DFT results

SiGe2P4 (P21/m) | PET-OMAD-S (machine-learned potential) | heat of formation 0.18 eV per atom
W2MoCrN4 (P-3m1), O_N defect (next to 3 Cr and 3 W), 25% O substitution | PBE (remark: doubtful) | average DOS within approximately ±0.4 eV of the Fermi level 0.573 states/eV per atom
fluorite-type Al2Cu, Fe_Cu defect, 1 in every 8 substituted | MACE-MPA-0 (machine-learned potential) | energy of substitution 0.19 eV
Li4NH (0 0 1) surface (I41/a), film thickness 4.9 Å | rSCAN (remark: doubtful: it includes the strain energy of another functional's geometry) | surface formation energy 0.84 J/m²
AlB2 (P6/mmm), (11-20) surface, 10.5 Å film | PBE | average DOS within approximately ±0.2 eV of the Fermi level 0.168 states/eV per atom
In3P2Sb (I-4m2), (100) surface, 6.5 Å film | PBEsol | surface formation energy 0.59 J/m²
In4Al3GaSe4Te4, sheet | PW91 (remark: doubtful) | ionisation energy 5.04 eV
LuIn3 (Pm-3m), (111) surface, 7.8 Å film | BLYP (remark: doubtful) | average DOS within approximately ±0.2 eV of the Fermi level 0.582 states/eV per atom
rock salt MgSe (0 0 1) surface (Fm-3m), film thickness 13.6 Å | SCAN | ionisation energy 5.56 eV
AgCuAl2 (P4mm) | PBEsol | volume per atom 14.9 Å^3/atom
InCu3O2 (R-3m), (0001) surface, 9.8 Å film | PBE+U+D3(BJ) | ionisation energy 4.56 eV
Ta3NbC2S4, sheet | PBEsol | average DOS within approximately ±0.4 eV of the Fermi level 0.255 states/eV per atom | mixing energy relative to isostructural Nb2CS2 and Ta2CS2 sheets -1.988 meV/atom
4H-Ag (0001) surface (P63/mmc), film thickness 16.5 Å | PBE | surface formation energy 0.84 J/m² [measured: Ag (Fm-3m): mean surface energy 1.14 J/m² (crystal-vapor)]
ε-Fe (0001) surface, film thickness 9.5 Å | EAM (force field) | surface formation energy 2.27 J/m² [measured: Fe (phase not stated): mean surface energy 1.95 J/m² (crystal-vapour)]
In4PAs3 (R3m), neutral In vacancy (site 3 of 4), 32-atom cell, from the pure elements | MACE-MPA-0 (machine-learned potential) | formation enthalpy 2.65 eV
WN (P63mc) | PET-OMAD-S (machine-learned potential) | volume per atom 11.5 Å^3/atom [measured: WN (P-6m2): volume 10.23 Å³/atom (diffraction)]